Formula & Space group & Case & lab value & Functional & Calculated smallest direct gap [eV] \\
\hline
beta-PbO & #57 & ε_biax = -0.5% in the (100) plane & unstrained PbO (P4/nmm): smallest direct gap = 2.84 eV (300 K, optical absorption) & r2SCAN+rVV10 & 2.702 \\
Ca2SnO4 & Pbam & at 6 GPa & Ca2SnO4 (Pbam) at ambient pressure: band gap = 5.05 eV & HSE06 & 4.845 \\
zinc selenide (ZnSe) & #160 & in the ZnS lattice & ZnSe (F-43m): band gap = 2.7 eV (p-type) & PBEsol & 1.932 \\
NaC2Se2 & #12 & - & - & LDA & 0.988 \\